First-principles data

Formula  Symmetry  System  measured  Theory  Remark  Result
GeSiN2O  Cc  +3% biaxial strain in the (010) plane, other dimensions held  -  DFT (PBEsol)  -  hole mass (harmonic mean over directions) 2.886 m_e; mean in-plane stress, positive in tension 8.534 GPa
K2AgBr3  P-3m1  on the lattice of K2AgCl3  -  DFT (PBEsol)  without LO-TO splitting  highest zone-center phonon 198 cm-1
ZrSnS2Se2  P3m1  on the lattice of TiSnS2Se2  -  r2SCAN+rVV10  -  computed band gap 0.45 eV
rock-salt indium nitride  -  -0.75% (001) biaxial strain  unstrained InN (P63mc): volume 15.39 Å³/atom (diffraction)  DFT (PBE)  -  volume 12.9 Å³/atom
L10 iron palladium  -  -  ordered moment 3.01 μB (for Fe, extrapolated from room temperature to 0 K, by neutron diffraction)  r2SCAN+rVV10  -  density of states within about 0.2 eV of the Fermi level 0.621 states/eV per atom; mean Fermi velocity 5.255 10⁵ m/s; spin polarisation near the Fermi level -59.83 %; largest spin moment on one atom 3.237 μB
Ba3SrTa2O9  P-3m1  +0.8% biaxial strain in the (11-20) plane  -  DFT (r2SCAN)  doubtful  hole mass (harmonic mean over directions) 1.831 m_e
tetragonal CaO2SeTi  P4/mmm  -  -  DFT (PBE)  without LO-TO splitting  highest zone-center phonon 387 cm-1
rhombohedral C4GePb2Si3  R3m  -  -  DFT (LDA)  -  density of states within about 0.2 eV of the Fermi level 0.188 states/eV per atom
tetragonal Au2Si2Y  I4/mmm  -  -  MACE-MPA-0 (machine-learned potential)  -  volume 18.8 Å³/atom
rhombohedral Ga2InN3  R3  -  -  DFT (PBEsol)  -  electron effective mass 0.10 m_e
rhombohedral Hg2SSe  R3m  -  -  SCAN  -  volume 27.4 Å³/atom
V5HfCN5  P3m1  -  -  DFT (PBE)  -  density of states within about 0.4 eV of the Fermi level 0.707 states/eV per atom
rhombohedral F2GeI2Sr  R-3m  -  -  rev-vdW-DF2  -  hole mass (harmonic mean over directions) 0.669 m_e
orthorhombic FeMnNiPt  Pmmm  -  -  PET-OMat-S (machine-learned potential)  not the ground state  lowest optical phonon at the zone centre (negative if imaginary) 129.9 cm⁻¹
monoclinic As2Ga4P3Sb  Cm  +2% (001) biaxial strain  -  DFT (PBEsol)  -  volume 23.2 Å³/atom
trigonal AsBGaP  P3m1  biaxially strained by -2.4% in the (0001) plane, cell otherwise fixed  -  DFT (r2SCAN)  -  density of states within about 0.2 eV of the Fermi level 0.070 states/eV per atom; energy relative to the unstrained cell 15.68 meV/atom; mean in-plane stress, positive in tension -6.346 GPa
rhombohedral GdLiSe2  R-3m  -  -  PW91  -  magnetic moment 1.75 μB/atom
monoclinic CdSSe2Zn2  Cm  uniaxially strained by -1% along [100]  -  PET-OMat-S (machine-learned potential)  -  volume 24.2 Å³/atom
tetragonal GaInSe2  P4/mmm  -  -  PBEsol+D3(BJ)  doubtful  mean Fermi velocity 8.453 10⁵ m/s
orthorhombic barium titanate  -  -  volume 12.85 Å³/atom (diffraction)  SCAN  -  volume 12.9 Å³/atom
cubic CoSiV  F-43m  -  -  PET-OMat-S (machine-learned potential)  -  shear modulus (Hill average) 95.86 GPa; Young's modulus (Hill average) 246.2 GPa; elastic constant C11 315.4 GPa; elastic constant C12 127.7 GPa; elastic constant C44 97.22 GPa; Poisson's ratio (Hill average) 0.284
hexagonal AuSn3Zr5  P6_3/mcm  -  -  DFT (PBEsol)  -  formation energy -0.67 eV/atom
monoclinic Br2MnSb2V  Pm  -  -  DFT (LDA)  doubtful: the cell isn't fully relaxed  density of states within about 0.2 eV of the Fermi level 0.769 states/eV per atom; spin polarisation near the Fermi level 17.01 %; largest spin moment on one atom 2.961 μB
trigonal Bi3SeTe2  P-3m1  cell parameters taken from Bi3Te2S  -  PBE+D3(BJ)  -  shear modulus (Hill average) 26.53 GPa; Young's modulus (Hill average) 67.35 GPa; elastic constant C11 88.26 GPa; elastic constant C12 25.84 GPa; elastic constant C13 37.21 GPa; elastic constant C33 62.93 GPa
GeSe2  I-42d  -  -  MACE-MPA-0 (machine-learned potential)  -  volume 28.8 Å³/atom
tetragonal Al2LuO6Sc  I-42m  -  -  RPBE  -  computed band gap 3.13 eV
hexagonal C2HfSi  P6_3mc  -  -  hybrid DFT (HSE06)  -  computed smallest direct gap 1.744 eV
tetragonal Al2CuNiRu  I4mm  cell parameters taken from RuNiAgAl2  -  DFT (PBE)  -  mean distance to the nearest neighbour 2.537 Å; mean distance from the Cu site to its 14 nearest neighbours 2.831 Å
2H delafossite CuGaO2  -  at a pressure of 3 GPa  CuGaO2 (R-3m) at ambient pressure: volume 11.32 Å³/atom (diffraction)  SevenNet-l3i5 (machine-learned potential)  -  volume 11.1 Å³/atom
NaAg4I5  C2/m  -  -  GFN1-xTB (tight binding)  -  hole mass (harmonic mean over directions) 0.489 m_e; shear modulus (Hill average) 15.48 GPa; Young's modulus (Hill average) 41.88 GPa
Ta2O5  I4/mmm  -  Ta2O5 (Pmmm): volume 12.73 Å³/atom (diffraction)  DFT (PBE)  -  volume 19.3 Å³/atom
monoclinic CdMg3S8Zn4  Pm  -  -  MACE-MPA-0 (machine-learned potential)  -  shear modulus (Hill average) 23.02 GPa; Young's modulus (Hill average) 61.31 GPa; Poisson's ratio (Hill average) 0.332; longitudinal speed of sound in a polycrystal 5.249 km/s; transverse speed of sound in a polycrystal 2.636 km/s; elastic Debye temperature 314.0 K